PBE run on wurtzite zinc monoselenide (P63mc, no. 186) finished: density = 5.074 g/cm³, mean distance to the nearest neighbour = 2.483 Å, lattice constant a = 4.050 Å, lattice constant c = 6.652 Å, mean distance from the Zn site to its 4 nearest neighbours = 2.485 Å [measured: density 5.28 g/cm³ (wurtzite), a = 3.98, c = 6.53 Å (wurtzite)]
PET-MAD-S 1.6+D3(BJ) (machine-learned potential) run on Sb2Te3 (diantimony tritelluride) (R-3m, no. 166), +0.5% equibiaxial strain in (0001) (remark: without LO-TO splitting) finished: highest zone-center phonon = 178 cm-1 [measured: unstrained Sb2Te3 (rhombohedral, R-3m): highest zone-centre phonon 165 cm⁻¹ (Raman spectroscopy)]
PET-OMat-S+D3(BJ) (machine-learned potential) run on indium gallium selenide (InGaSe2) (P-3m1, no. 164) finished: volume = 27.0 Å³/atom
PBE+D3(BJ) run on Ni3TeP3Cl3 (R3, no. 146), uniaxially strained by -1.6% along [0001] finished: calculated band gap = 0.00 eV
r2SCAN0 run on magnesium zinc sulfide (Mg3ZnS4) (Pm-3m, no. 221) (remark: doubtful: the step to a band edge, which was taken from another method's bands, may not hold here) finished: calculated smallest direct gap = 2.447 eV
PBEsol run on CrRu4NbN6 (P-3m1) finished: density = 9.242 g/cm³, mean distance to the nearest neighbour = 2.081 Å, lattice constant a = 3.165 Å, lattice constant c = 13.11 Å, mean distance from the Ru site to its 6 nearest neighbours = 2.128 Å
PBEsol run on Mn-Fe-Al compound MnFe2Al (I4/mmm, no. 139), +1% equibiaxial strain in (100) finished: magnetic moment = 0.00 μB/atom [measured: unstrained MnFe2Al (Fm-3m): saturation moment per atom 0.295 μB (spontaneous magnetisation)]
PBE run on SnS (stannous sulfide) (Fm-3m, no. 225), constrained to the PbS lattice finished: shear modulus (Hill average) = 26.92 GPa, Young's modulus (Hill average) = 65.48 GPa, elastic constant C11 = 89.52 GPa, elastic constant C12 = 12.93 GPa, elastic constant C44 = 21.20 GPa, Poisson's ratio (Hill average) = 0.216 [measured: SnS (Pnma): shear modulus 23.1 GPa (at room temperature, from the speeds of sound, on a sintered polycrystal); unstrained SnS (Pnma): Young's modulus 39.6 GPa (ultrasonic pulse echo), Poisson's ratio 0.37 (ultrasonic pulse echo)]
rev-vdW-DF2 run on 1T-platinum disulphide finished: lowest optical phonon at the zone centre (negative if imaginary) = 289.4 cm⁻¹
PBE run on YScSi2O7 (C2), +1.5% biaxial strain in the (001) plane finished: calculated band gap = 4.52 eV
LDA run on niobium tungsten molybdenum sulfide (Nb2WMoS8) (Cm, no. 8), [001] axis strained by -4.5%, remaining dimensions unchanged (remark: doubtful) finished: density of states within about 0.4 eV of the Fermi level = 0.453 states/eV per atom
PBE run on LaSnAlTiO6 (F-43m) finished: electron effective mass = 1.50 m_e
GW (G₀W₀@PBE) run on ScAlO3 (scandium orthoaluminate) (R3c, no. 161), 6 GPa finished: calculated smallest direct gap = 7.535 eV
revPBE run on ScN (scandium(III) nitride) (Fm-3m, no. 225), 9 GPa finished: volume = 11.2 Å³/atom [measured: ScN (Fm-3m) at ambient pressure: volume 10.94 Å³/atom (diffraction)]
PBE run on Pb3ZrSn2O9 (Cm) (remark: doubtful) finished: hole mass (harmonic mean over directions) = 1.025 m_e
PBE run on B2 NiAl (Pm-3m), -3% biaxial strain in the (110) plane finished: volume = 11.6 Å³/atom [measured: unstrained NiAl (Pm-3m): volume 11.96 Å³/atom (diffraction)]
PBEsol run on GeSi7 (R3) finished: formation energy = 0.12 eV/atom
vdW-DF-cx run on barium lead tin oxide (BaPb2Sn3O9) (P4/mmm, no. 123) finished: electron effective mass = 0.20 m_e
PBEsol run on Fe-Pd-Ni compound FePdNi6 (P4/mmm, no. 123) finished: formation energy = -0.02 eV/atom
rev-vdW-DF2 run on CoAgAl (I4mm), +0.8% uniaxial strain along [001] finished: volume = 13.9 Å³/atom
LAK run on Ag3In (P-3m1) (remark: doubtful) finished: density of states within about 0.2 eV of the Fermi level = 0.285 states/eV per atom, mean Fermi velocity = 11.97 10⁵ m/s
PET-OMAD-S (machine-learned potential) run on AgBS2 (I-42d, no. 122) finished: formation energy = -0.30 eV/atom
PBE+U run on Co2NiAs2O8 (P21/c, no. 14) finished: volume = 12.2 Å³/atom
PBEsol run on strontium lead ruthenium oxide (SrPbRu2O6) (Imm2, no. 44) finished: magnetic moment = 0.34 μB/atom
r2SCAN run on TiSiC2 (R3m, no. 160), -2% equibiaxial strain in (0001) finished: volume = 11.4 Å³/atom
PBE run on zinc tin sulfide (ZnSnS2) (P4mm, no. 99) (remark: doubtful) finished: density of states within about 0.2 eV of the Fermi level = 0.162 states/eV per atom
PBEsol run on Au-Ag compound AuAg7 (Pmm2, no. 25) finished: density of states within about 0.2 eV of the Fermi level = 0.263 states/eV per atom
r2SCAN run on W2GeSiO8 (Pmmm, no. 47), +4.5% [001]/[100] shear strain finished: density of states within about 0.4 eV of the Fermi level = 0.308 states/eV per atom
WC run on LiF (lithium fluoride), 5 GPa finished: calculated band gap = 9.30 eV [measured: LiF (Fm-3m) at ambient pressure: band gap 13.6 eV (direct, at zone centre)]
r2SCAN+rVV10 run on tantalum molybdenum sulfide (TaMoS4) (P-6m2, no. 187) finished: volume = 18.8 Å³/atom
PBE run on C15 yttrium dialuminide, constrained to the CaAl2 lattice finished: calculated band gap = 0.00 eV [measured: unstrained YAl2 (Fd-3m): band gap 0 eV (a metal, no gap)]
PBE run on cadmium aluminum gallium sulfide (CdAlGaS4) (P2, no. 3), uniaxially strained by +2% along [100] finished: longest distance from Cd to its first shell of neighbours = 2.578 Å, mean transverse strain = -0.625 %